Simulation summary

HSE06 gives a N_O center (next to 1 Ge, 1 Hf and 1 Sn) in SnHfGe2O8 (C2/m) (1 out of 24) a lattice parameter a of 9.238 angstrom, a cell length b of 6.099 angstrom, a lattice parameter c of 4.620 angstrom, a ⟨d⟩ from the doped site to its 3 NNs of 2.037 angstrom and an atomic volume change ΔΩ/Ω_0 of 0.612 %. sX-LDA gives the (001) face of Li2TeS3 (P21/c) (film 7.7 angstroms in thickness) a conduction band minimum below the vacuum level of 4.53 eV. PBEsol predicts that FeGe (Pm-3m) has a bulk modulus B of 212 GPa. In experiments on FeGe (cubic B20, P213), the bulk modulus is 130 GPa (295 K, high-pressure synchrotron powder diffraction). HSE06 gives Zr3ON (R3c) a calculated bandgap energy of 0.00 eV.